{"formula": "Ca2CdPBi", "sg": "Cmc21", "xc": "HSE06", "calculated band gap [eV]": 0.63}
{"formula": "Pd6AlPb", "sg": "Amm2", "xc": "HSE06", "calculated band gap [eV]": 0.00}
{"formula": "C5H3I2N", "sg": "Fmm2", "case": "at 2 GPa", "xc": "PBEsol+D3(BJ)", "calculated band gap [eV]": 2.37}
{"formula": "Ba3NiO4", "sg": "R-3c", "case": "uniaxial [0001] strain of -1%", "xc": "HSE06", "calculated band gap [eV]": 3.47}
{"formula": "MnFe2Pt2Ni", "sg": "P4/mmm", "xc": "AM05", "remark": "not the ground state", "calculated band gap [eV]": 0.00}
{"formula": "Ba2Mg4GaSn3", "sg": "P-4m2", "case": "uniaxial [001] strain of +1.5%", "xc": "v2-sregTM", "calculated band gap [eV]": 0.00}
{"formula": "InAlSb2", "sg": "P63mc", "case": "same cell size and shape as GaAlSb2", "xc": "HSE06+D3(BJ)", "calculated band gap [eV]": 0.00}
{"formula": "Y5Zn3", "sg": "P63/mcm", "xc": "HSE06", "calculated band gap [eV]": 0.00}
{"formula": "TaIrCu4", "sg": "F-43m", "xc": "mBEEF", "calculated band gap [eV]": 0.00}
{"formula": "C10H6N2O4", "sg": "P-1", "case": "at p = 3 GPa", "xc": "DD-RSH-CAM", "calculated band gap [eV]": 3.62}
{"formula": "ZrWV2C4", "sg": "C2/m", "xc": "HSE03", "calculated band gap [eV]": 0.00}
{"formula": "rhombohedral AgBiSe2", "sg": "R-3m", "case": "at p = 6 GPa", "xc": "M11", "calculated band gap [eV]": 4.71, "experimental value": "AgBiSe2 (P-3m1) at ambient pressure: band gap 0.6 eV (at an unstated temperature)"}
{"formula": "Sn2Ge3STe4", "sg": "C2/m", "xc": "HSE06", "calculated band gap [eV]": 0.42}
{"formula": "Cu2CrBr6", "sg": "R3", "case": "on the lattice of Cu2CrCl6", "xc": "rev-vdW-DF2+SOC", "calculated band gap [eV]": 0.00}
{"formula": "ZrSnPt3Se10", "sg": "P3m1", "xc": "optB88-vdW", "calculated band gap [eV]": 0.00}
{"formula": "NiCl2", "sg": "P21/c", "case": "on the lattice of PdCl2", "xc": "PBEsol+SOC", "calculated band gap [eV]": 0.00, "experimental value": "unstrained NiCl2 (R-3m): band gap 4.7 eV (single crystal, 100 K, photoconductivity)"}
{"formula": "MgHgZnTe3", "sg": "Imm2", "xc": "vdW-DF3-opt1", "calculated band gap [eV]": 0.58}
{"formula": "LaInGeN2O2", "sg": "P3m1", "xc": "WC", "calculated band gap [eV]": 0.72}
{"formula": "BeMg4Se3Te2", "sg": "Imm2", "xc": "HSE06", "calculated band gap [eV]": 2.80}
{"formula": "CaGa2Te4", "sg": "Cccm", "xc": "HSE06@PBE", "calculated band gap [eV]": 0.94}
{"formula": "Ta2TiMo9", "sg": "Immm", "case": "on the lattice of Hf2TiMo9", "xc": "HSE06", "calculated band gap [eV]": 0.00}
{"formula": "MnAgCuAl", "sg": "F-43m", "case": "+1% biaxial strain in the (001) plane", "xc": "mBEEF", "calculated band gap [eV]": 0.00}
{"formula": "La3CuO6", "sg": "P2/m", "xc": "PBEsol0", "calculated band gap [eV]": 2.95}
{"formula": "Fr3RbCu4", "sg": "Pmmm", "case": "biaxial ε_∥ = +0.5%, (001) plane", "xc": "vdW-DF2", "remark": "doubtful: so small a gap may close between the k-points", "calculated band gap [eV]": 0.09}
{"formula": "RhCo3", "sg": "P-6m2", "case": "uniaxial [0001] strain of -0.5%", "xc": "PBEsol", "calculated band gap [eV]": 0.00}
{"formula": "C10H24Cu2N4O8", "sg": "P-1", "case": "at p = 2 GPa", "xc": "PBEsol+DMFT", "remark": "not the ground state", "calculated band gap [eV]": 1.68}
{"formula": "orthorhombic tridymite (SiO2)", "sg": "C2221", "case": "uniaxial [100] strain of +2%", "xc": "HSEsol", "calculated band gap [eV]": 7.31, "experimental value": "unstrained SiO2 (amorphous): band gap 8.9 eV (approximate)"}
{"formula": "Sr5Bi2OTe", "sg": "P4/mmm", "case": "same cell size and shape as Sr5Bi2OSe", "xc": "HSE06", "calculated band gap [eV]": 1.34}
{"formula": "CoSe", "sg": "I4/m", "xc": "PBEsol+DMFT", "calculated band gap [eV]": 0.00}
{"formula": "hexagonal Ga2S3", "sg": "P61", "xc": "GW (G0W0@r2SCAN)", "calculated band gap [eV]": 3.38, "experimental value": "Ga2S3 (α, monoclinic, Cc): optical gap 3.44 eV"}
{"formula": "Y4RuNi3", "sg": "P4/mmm", "xc": "HSE06", "calculated band gap [eV]": 0.00}
{"formula": "KNaNb2O6", "sg": "Cm", "xc": "PBEsol", "calculated band gap [eV]": 1.85}